Simulation summary

Mn₂ZrTiO₆ (R3, No. 146) / DFT (LDA) / E_form: -2.70 eV atom⁻¹
InGaP2 (P3m1) / DFT (LDA) / bulk elastic modulus: 78 GPa
ErCoAuB₂ (I4̄m2, No. 119) / MACE-MPA-0 (machine-learned potential) / c44: 69.36 GPa / Poisson's ratio (Voigt–Reuss–Hill average): 0.296 / speed of sound (longitudinal, polycrystalline): 4.765 km/s / transverse elastic wave velocity in the polycrystal: 2.564 km/s / elastic-constant Debye temperature T_D: 366.6 K
GaAlAsSb (Pmm2) / PET-OMat-S (machine-learned potential) / shear modulus (VRH average): 32.80 GPa / modulus of elasticity (Hill average): 81.68 GPa
ordered In₀.₂₅Ga₀.₇₅Se (P3m1, No. 156) / PET-OMAD-S+D3(BJ) (machine-learned potential) / E_form: -0.48 eV atom⁻¹
ordered Ta₀.₅Nb₀.₅Co₂ (R3̄m, No. 166) / DFT-PBEsol / computed electronic band gap: 0.00 eV
TaVSe₅ (I4mm, No. 107), at 3 GPa / DFT-PBE / unit-cell parameter a: 6.642 Å / cell length c: 11.08 Å / crystallographic density D_x: 4.258 g/cm3 / mean nearest-neighbour distance: 2.316 Å / smallest first-neighbour distance of selenium: 2.249 Å / distance from Se to its farthest first-shell neighbor: 2.448 Å
Ca4SbNbS8 (C2/m) / revPBE / average DOS within approximately ±0.4 eV of the Fermi level: 0.208 states/eV per atom
Ga₂BAs₃ (P3m1, No. 156), +2% biaxial strain in the (0001) plane / DFT-r2SCAN (remark: without LO-TO splitting) / ω_max(Γ): 639 cm⁻¹
yttrium niobate (P2/c, No. 13), -1.5% biaxial strain in the (010) plane / HSE06@PBE / computed electronic band gap: 5.37 eV; vs experiment: unstrained YNbO4 (C2/c): band gap = 4.4 eV (transmittance)
NbPt₂Si₃ (Pmc2₁, No. 26) / PET-OMat-S (machine-learned potential) / atomic volume: 15.6 Å^3/atom
SnZnSe2 (P4mm), on the lattice of SnZnS2 / rev-vdW-DF2 / average DOS within approximately ±0.2 eV of the Fermi level: 0.269 states/eV per atom / average electron speed at the Fermi level: 4.988 10⁵ m/s
La₂FeAlO₆ (R3̄, No. 148) / PET-OMat-S (machine-learned potential) / c44: 87.60 GPa / Poisson's ratio (Voigt–Reuss–Hill average): 0.017 / speed of sound (longitudinal, polycrystalline): 5.261 km/s / transverse elastic wave velocity in the polycrystal: 3.688 km/s / elastic-constant Debye temperature T_D: 527.6 K
TaCu (C2/m), -0.5% uniaxial strain along [100] / ADP (force field) (remark: doubtful: it relaxed to a cell whose proportions differ from the given one's by over 8%) / atomic volume: 16.3 Å^3/atom
CoPtPdNi (Pmmm) / DFT-r2SCAN / net magnetic moment μ: 0.96 Bohr magnetons per atom
FeSi (P63/mmc), started as NiAs type / DFT-PBE (remark: doubtful) / maximum local spin moment: 0.598 Bohr magnetons